Compound & Symmetry & Case & experiment & Functional & Remark & Result \\
\hline
HfSiC$_{2}$ & R3m & biaxially strained by -0.5% in the (0001) plane & - & LDA & - & volume 12.6 Å³/atom \\
rocksalt scandium monosulfide & - & under uniaxial strain of +1.6% in the [001] direction & - & r²SCAN & - & resistivity times mean free path, ρλ (in the basal plane) 8.517 10⁻¹⁶ Ω m²; resistivity times mean free path, ρλ (along c) 8.935 10⁻¹⁶ Ω m²; energy relative to the unstrained cell 3.150 meV/atom; uniaxial stress, positive in tension 3.494 GPa \\
LiI & P63mc & - & LiI (Fm-3m): electronic permittivity = 3.8 (tabulated), linear thermal expansion coefficient = 59 10⁻⁶/K, linear thermal expansion coefficient = 59 10⁻⁶/K (295 K, compiled room-temperature measurements); LiI (NaCl structure, Fm-3m): Grüneisen parameter = 2.19 (from thermal data) & LDA & - & lowest optical phonon at the zone centre (negative if imaginary) 29.14 cm⁻¹; mean electronic relative permittivity 3.418; mean linear thermal expansion coefficient at 300 K 17.01 10⁻⁶/K; thermal expansion coefficient across the c axis at 300 K 21.70 10⁻⁶/K; thermal expansion coefficient along the c axis at 300 K 7.613 10⁻⁶/K; mean Grüneisen parameter at 300 K 0.756 \\
Cu$_{2}$SrSb$_{2}$ & P-3m1 & - & - & PBEsol & - & energy of formation -0.30 eV/atom \\
zinc-blende BeSe & F-43m & at 10 GPa & BeSe (F-43m): highest zone-centre phonon = 501 cm⁻¹ (film, Raman scattering) & MACE-MPA-0+D3(BJ) (machine-learned potential) & without LO-TO splitting & top optical phonon 539 cm-1 \\
lithium cyanamide & I4/mmm & at 9 GPa & Li2CN2 (tetragonal, I4/mmm) at ambient pressure: a = 3.69, c = 8.67 Å, density = 1.51 g/cm³ & PBEsol & - & lattice constant a 3.400 Å; lattice constant c 8.698 Å; density 1.780 g/cm³; mean distance to the nearest neighbour 1.514 Å; shortest distance from N to its first shell of neighbours 1.225 Å; longest distance from N to its first shell of neighbours 1.225 Å \\
Li3Cu & Pm-3m & - & - & PET-OMAD-S (machine-learned potential) & - & bulk modulus 27 GPa \\
RuTiGe & P4/nmm & - & - & PET-MAD-S 1.6 (machine-learned potential) & - & energy of formation -0.61 eV/atom \\
rock-salt SnAs & Fm-3m & at 1.5 GPa & SnAs (Fm-3m) at ambient pressure: resistivity = 50 μΩ cm (298 K) & PBEsol & - & phonon-limited resistivity at 300 K 6.7 μΩ cm \\
δ′-niobium nitride & - & at 4 GPa & - & RPBE & - & density of states within about 0.2 eV of the Fermi level 0.212 states/eV per atom; mean Fermi velocity 4.301 10⁵ m/s \\
NaNCO & R3m & biaxially strained by -1.2% in the (0001) plane & - & PBEsol & - & elastic constant C11 37.62 GPa; elastic constant C12 14.83 GPa; elastic constant C13 22.11 GPa; elastic constant C33 97.78 GPa; elastic constant C44 -0.43 GPa \\
Rh2CuAl & P4/mmm & - & - & PBEsol & - & bulk modulus 219 GPa \\
AlBPSb & P3m1 & under uniaxial strain of +1.6% in the [0001] direction & - & PBEsol & - & mean transverse strain -0.215 % \\
YInSc$_{2}$N$_{4}$ & R-3m & - & - & PBEsol & - & energy of formation -1.44 eV/atom \\
PtZrGe & F-43m & under uniaxial strain of -3% in the [110] direction & - & PBEsol & - & lowest optical phonon at the zone centre (negative if imaginary) 175.3 cm⁻¹ \\
potassium hexafluorostannate & Fm-3m & - & - & PW91 & - & calculated smallest direct gap 5.679 eV \\
AlInScN$_{3}$ & P3m1 & using the ScInGaN$_{3}$ cell parameters & - & PBEsol0 & - & calculated band gap 3.60 eV \\
AlAgNi & I4mm & - & - & PW91 & - & volume 14.2 Å³/atom \\
fluorite CdF2 & Fm-3m & at 10 GPa & CdF2 (Fm-3m) at ambient pressure: electron mass = 0.4 m_e & GLLB-SC & - & mean electron mass 0.47 m_e \\
Au$_{2}$K & P6/mmm & - & Au2K (P63/mmc): volume = 22.34 Å³/atom (diffraction) & PBE+D3 & - & volume 26.9 Å³/atom \\
hexagonal palladium monotelluride & - & under uniaxial strain of -1.2% in the [0001] direction & unstrained PdTe (NiAs-type hexagonal, P63/mmc): resistivity = 61.7 μΩ cm (single crystal, 300 K, four-probe resistivity); unstrained PdTe (P63/mmc): electron–phonon coupling constant = 0.7 (polycrystal, by McMillan's formula, McMillan formula from Tc and a Debye temperature of 200 K) & PBEsol & - & resistivity from phonons at 300 K (in the basal plane) 23.93 μΩ cm; resistivity from phonons at 300 K (along c) 16.39 μΩ cm; electron-phonon coupling constant λ 0.639; electrons' mean free path at 300 K 5.673 nm \\
Ta$_{2}$TiC$_{3}$ & P-3m1 & using the ZrTa$_{2}$C$_{3}$ cell parameters & - & PBE & - & density of states within about 0.2 eV of the Fermi level 0.331 states/eV per atom \\
Cr3Si-type Nb$_{3}$Sb & - & - & - & r²SCAN & - & energy of formation -0.36 eV/atom \\
indium phosphide & - & at 1.5 GPa & InP (F-43m) at ambient pressure: volume = 25.27 Å³/atom (diffraction) & LDA & - & volume 24.2 Å³/atom \\
β-cristobalite silica & I-42d & under uniaxial strain of -1% in the [001] direction & unstrained SiO2 (hexagonal): density = 2650 kg/m³ (298 K); unstrained SiO2 (β-cristobalite, I-42d): a = 5.07, c = 7.17 Å & PBEsol & - & lattice constant a 5.018 Å; lattice constant c 7.279 Å; density 2.177 g/cm³; mean distance to the nearest neighbour 1.620 Å; shortest distance from O to its first shell of neighbours 1.620 Å; longest distance from O to its first shell of neighbours 1.620 Å \\
ZnBeSe$_{2}$ & R3m & biaxially strained by +1.5% in the (0001) plane & - & PBEsol & - & lattice constant a 3.863 Å; lattice constant c 18.58 Å; density 4.819 g/cm³; mean distance to the nearest neighbour 2.287 Å; shortest distance from Be to its first shell of neighbours 2.210 Å; longest distance from Be to its first shell of neighbours 2.324 Å \\
rutile GeO2 & P42/mnm & at 3 GPa & GeO2 (P42/mnm) at ambient pressure: C33 = 599.4 GPa (single crystal, ultrasonics); GeO2 (rutile structure, P42/mnm) at ambient pressure: C13 = 187.4 GPa (298 K), C44 = 161.5 GPa (298 K); GeO2 (rutile, P42/mnm) at ambient pressure: Poisson's ratio = 0.256 (293 K, Hill average of single-crystal elastic constants, ultrasonic pulse), longitudinal speed of sound = 8.56 km/s (293 K, Hill average of single-crystal elastic constants, ultrasonic pulse), transverse speed of sound = 4.85 km/s (polycrystal) & PBEsol & - & elastic constant C13 178.2 GPa; elastic constant C33 551.4 GPa; elastic constant C44 145.9 GPa; Poisson's ratio (Hill average) 0.270; longitudinal speed of sound in a polycrystal 8.249 km/s; transverse speed of sound in a polycrystal 4.628 km/s \\
boron nitride & P-6m2 & - & BN (cubic, F-43m): hole mobility = 500 cm²/(V s) (300 K, p-type, acceptor concentration 5e18 cm-3), hole mobility = 500 cm²/(V s) (300 K), hole mobility = 500 cm²/(V s) (5e+18 carriers per cm³, Hall mobility, p-type) & PBEsol on HSE06 bands + spin-orbit coupling & - & hole mobility at 300 K (in the basal plane) 130.7 cm²/(V s); hole mobility at 300 K (along c) 8.688 cm²/(V s); hole mobility at 300 K (in the strained plane, on average) 130.7 cm²/(V s); hole mobility at 300 K (normal to the strained plane) 8.688 cm²/(V s) \\
BaClI & P4/nmm & - & - & PBE+D3(BJ) & - & volume 35.8 Å³/atom \\
HgCdSSe & P3m1 & - & - & PBE & - & lowest optical phonon at the zone centre (negative if imaginary) 29.51 cm⁻¹ \\
SnIn & P4/mmm & - & - & PBE+D3(BJ) & - & density of states within about 0.4 eV of the Fermi level 0.526 states/eV per atom \\
Li2PdO2 & Immm & -2.25% uniaxial strain along [010], other dimensions held & - & PBE & - & energy relative to the unstrained cell 2.488 meV/atom; uniaxial stress, positive in tension -3.370 GPa \\